First-principles data

formula	symmetry	system	method	remark	computed E_g [eV]	lab value
tetragonal SnPbTi2O6	I4mm, no. 107	-	DFT (r2SCAN)	-	1.39	-
rhombohedral Pt3Ag(11-20) slab	R-3m, no. 166	5.5 Å slab	HISS	-	0.00	-
rhombohedral SrPuO4(11-20) slab	R-3m, no. 166	5.8 Å slab	LDA+U	doubtful	0.00	-
tetragonal NbPd(110) slab	P4/mmm, no. 123	11.8 Å slab	hybrid DFT (HSE06)	-	0.00	-
tetragonal HfZr2TiSi4O16	P-4m2, no. 115	-	LDA+U	-	2.81	-
monoclinic Li2ZrO3	C2/c	-	hybrid DFT (HSE06)	-	5.48	smallest direct gap 5.5 eV (powder, UV-vis diffuse reflectance)
Pt3O4	Pm-3n	-	hybrid DFT (HSE06)	-	0.00	-
orthorhombic Sc8Te3Se5	Imm2, no. 44	-	DFT-PBEsol	-	0.00	-